Calculated properties

hybrid DFT (HSE06) predicts that Ca3S2Se (P-3m1) (-2.4% biaxial strain in the (10-10) plane) has a calculated smallest direct gap of 3.782 eV.

DD-r2SCANH gives FrKI2 (No. 166) ((0001) biaxial strain, ε = +3%) a calculated smallest direct gap of 6.084 eV.

r2SCAN+rVV10 gives monoclinic ordered WSe<sub>0.25</sub>Te<sub>1.75</sub> (#8) (uniaxial [001] strain of +1.6%, laterally clamped) a calculated smallest direct gap of 0.906 eV.

r2SCAN+rVV10 predicts that Ga3VO7 (R3m) (-1% biaxial strain in the (11-20) plane) has a calculated smallest direct gap of 3.734 eV.

hybrid DFT (HSE06) predicts that tetragonal CGeSi<sub>2</sub> (#115) (-1% [100] uniaxial strain) (remark: doubtful) has a calculated smallest direct gap of 0.246 eV.

DFT (LDA) predicts that cubic AgCdH<sub>6</sub>Rh (#216) has a calculated smallest direct gap of 2.635 eV.

PBE0-1/3 predicts that cubic aluminum orthoarsenate (#216) has a calculated smallest direct gap of 7.889 eV.

DFT (PBEsol) predicts that tetragonal FeNb<sub>2</sub>PtSn<sub>2</sub> (#122) has a calculated smallest direct gap of 0.630 eV.

Experiment gives In0.75Al0.25P (alloy, P63mc) a band gap of 2.05 eV (nanostructure, 300 K, cathodoluminescence). DFT (PBEsol) gives rhombohedral ordered In<sub>0.75</sub>Al<sub>0.25</sub>P (#160) a calculated smallest direct gap of 0.992 eV.

vdW-DF2 predicts that monoclinic Al<sub>4</sub>La<sub>3</sub>S<sub>12</sub>Y (#6) has a calculated smallest direct gap of 2.462 eV.

DD-PBE0 gives cubic Ca<sub>3</sub>GeO<sub>5</sub> (#215) (lattice fixed to that of Sr<sub>3</sub>GeO<sub>5</sub>) a calculated smallest direct gap of 4.849 eV.

DFT (LDA) gives PbS2 (Pnnm) a calculated smallest direct gap of 0.759 eV.

hybrid DFT (HSE06) gives In4PAs2Sb (P-42m) a calculated smallest direct gap of 0.288 eV.

GW (G0W0 from r2SCAN) gives orthorhombic ordered In<sub>0.5</sub>Al<sub>0.5</sub>As<sub>0.75</sub>P<sub>0.25</sub> (#25) a calculated smallest direct gap of 1.793 eV.

revM11 predicts that SrClI (P4/nmm) has a calculated smallest direct gap of 9.677 eV.

hybrid DFT (HSE06) gives rhombohedral ordered Sc<sub>0.5</sub>In<sub>0.5</sub>N (#160) (-1.5% biaxial strain parallel to (0001), zero out-of-plane strain) a calculated smallest direct gap of 2.402 eV.

hybrid DFT (HSE06) predicts that orthorhombic In<sub>2</sub>NP (#26) has a calculated smallest direct gap of 0.247 eV.

r2SCAN0 gives trigonal ordered HgS<sub>0.5</sub>Te<sub>0.5</sub> (#156) (remark: doubtful: the k-mesh, or the interpolation on it, may be too coarse) a calculated smallest direct gap of 0.410 eV.

hybrid DFT (HSE06) gives Sr3As2 (P-3m1) a calculated smallest direct gap of 1.420 eV.

r2SCANh predicts that rhombohedral Pt<sub>2</sub>RbSe<sub>3</sub> (#166) has a calculated smallest direct gap of 1.690 eV.

In experiments on In0.25Ga0.75As (alloy, F-43m), the band gap is 1.18 eV (film, strained on GaAs, optical measurement). HISS gives orthorhombic ordered In<sub>0.25</sub>Ga<sub>0.75</sub>As (#25) (under biaxial strain of -1% in the (010) plane) a calculated smallest direct gap of 1.487 eV, an energy relative to the unstrained cell of 2.440 meV/atom and a mean in-plane stress, positive in tension of -1.671 GPa.

DD-r2SCANH gives Cs2ZnMgI2Br4 (I4/mmm) a calculated smallest direct gap of 3.523 eV.

r2SCAN+D4 gives CaCdSi2N4 (I-4) (on the lattice of CaZnSi2N4) a calculated smallest direct gap of 3.715 eV.

HSE03 predicts that monoclinic ordered Ga<sub>0.4</sub>Al<sub>0.6</sub>As (#8) (-0.8% [100] uniaxial strain) has a calculated smallest direct gap of 1.965 eV, an energy relative to the unstrained cell of 0.610 meV/atom and a uniaxial stress, positive in tension of -1.061 GPa.